DFT results

| Formula | Symmetry | Case | observed | Method | Remark | Calculated VBM–CBM gap [eV] |
|---|---|---|---|---|---|---|
| Ag2MgSiS4 | I-4 | - | - | HSE06 | - | 3.0 |
| ordered Cd0.5Hg0.5O | P6_3/mmc | - | - | PBEsol | doubtful: two programs disagree under PBEsol | 0.4 |
| FrAsN2 | Fd-3m | - | - | M08-SO | - | 4.0 |
| intermetallic CaLa2Zn | P4mm | - | - | HSE06 | - | 0.0 |
| CdZn3O4 | P-4m2 | -1% uniaxial strain along [001] | CdZn3O4 (alloy, P63mc): band gap = 2.46 eV (film, near-band-edge luminescence) | PBEsol | - | 0.2 |
| BaCa3Se4 | P4/mmm | at 6 GPa | - | DD-RSH-CAM | - | 3.1 |
| 2H-MoTe2 | P63/mmc | +0.75% uniaxial strain along [1-100] | unstrained MoTe2 (2H, P63/mmc): band gap = 0.88 eV (300 K, infrared measurement at ambient conditions) | HSE06 | - | 1.1 |
| intermetallic Pt3Al | Pm-3m | +0.8% biaxial strain in the (110) plane | - | HSE06 | - | 0.0 |